First-principles data

We ran BLYP on K2HfH6 in P-62m and found that its stiffness matrix element C13 is 9.49 GPa, its stiffness matrix element C33 is 113.3 GPa, its stiffness matrix element C44 is 15.25 GPa, its Poisson's ratio from the Hill-averaged bulk and shear moduli is 0.240, its polycrystalline longitudinal elastic wave velocity v$_l$ is 4.189 km/s and its polycrystalline transverse sound velocity is 2.448 km/s.

When Ga4AsSb3 in I-42m is calculated with DFT-LDA, the lowest q = 0 optical phonon frequency ν$_{opt}$ (minus sign if imaginary) is 59.44 1/cm.

When Lu2S3 in Pnma (on the lattice of Sb2S3) is calculated with HSE06+D3(BJ), the computed energy gap is 2.18 eV. Measurements on unstrained Lu2S3 (R-3c) find a band gap of 3.2 eV.

We ran optPBE-vdW on GeSi3 in P-4m2 (+1.5% biaxial strain in the (001) plane) and found that its computed lowest direct bandgap is 0.637 eV.

We ran DFT (PBEsol) on Ba$_3$ZnO in Pm-3m and found that its B$_0$ is 33 GPa.

We ran HSEsol on W2Ti2S7Se in P3m1 (+1.5% biaxial strain in the (0001) plane) and found that its computed energy gap is 0.00 eV.

When ScIrRhGa in F-43m is calculated with MACE-MPA-0 (machine-learned potential), the E$_f$ is -0.88 eV atom⁻¹.

We ran r2SCAN meta-GGA on Nb6Cr in C2/m (+1% uniaxial strain along [100], other dimensions held) and found that its computed energy gap is 0.00 eV.

When ScTaO$_4$ in C2/m is calculated with r2SCAN meta-GGA, the volume is 13.7 Å³/atom.

We ran MS2 on NbAuAl in I4mm and found that its E$_f$ is -0.36 eV atom⁻¹.

When ordered Sn$_{0.5}$Si$_{0.5}$O$_2$ in P6$_3$ is calculated with r2SCAN meta-GGA, the volume is 19.2 Å³/atom.

When Ti$_5$MoAl$_2$C$_4$ in P3m1 is calculated with SevenNet-l3i5 (machine-learned potential), the G$_H$ is 87.58 GPa, the Hill-averaged Young's modulus is 223.0 GPa, the stiffness matrix element C11 is 298.5 GPa, the stiffness matrix element C12 is 105.6 GPa, the stiffness matrix element C13 is 96.73 GPa and the stiffness matrix element C33 is 280.3 GPa.

We ran r2SCAN meta-GGA on ZrNi$_2$As$_2$ in I4/mmm and found that its volume is 15.0 Å³/atom.

When KRhSe$_2$ in R-3m is calculated with mBJ, the electron effective mass is 0.45 mₑ.

We ran DFT (PBEsol) on Ag2In4Ni2BiSb3 in C2 and found that its E$_f$ is 0.03 eV atom⁻¹.

When CsO$_4$Br in F-43m is calculated with DFT (PBEsol), the volume is 22.3 Å³/atom. Experimentally, CsO4Br (I41/amd) has a volume of 20.42 Å³/atom (diffraction).

When Sc$_4$CS$_2$ in Cmmm is calculated with SevenNet-l3i5 (machine-learned potential), the volume is 18.6 Å³/atom.

When KAgZn$_3$O$_4$ in Cm is calculated with r2SCAN meta-GGA, the E$_f$ is -1.31 eV atom⁻¹.

When Ni$_2$CoIn$_3$ in Cmmm is calculated with optB88-vdW, the density of states N(E) averaged over approximately E$_F$ ± 0.2 eV is 0.607 states/eV per atom.

We ran DFT (PBEsol) on TiPdZnIn in F-43m and found that its lowest q = 0 optical phonon frequency ν$_{opt}$ (minus sign if imaginary) is 116.4 1/cm.

When CsRbTeF6 in P3 is calculated with HSE06 hybrid DFT, the volume is 19.8 Å³/atom.

We ran r2SCAN meta-GGA on Rh$_2$ZnGe in P4/mmm and found that its ρλ figure of merit for basal-plane transport is 12.03 10⁻¹⁶ Ω m² and its ρ × λ parallel to the c axis is 22.77 10⁻¹⁶ Ω m².

We ran DFT (PBEsol) on CaO$_3$ in Aea2 and found that its B$_0$ is 78 GPa.

We ran PET-OMAD-S (machine-learned potential) on Zr$_2$MgIn in Cmmm (remark: without LO-TO splitting) and found that its maximum zone-center phonon frequency (no LO-TO splitting) is 274 1/cm.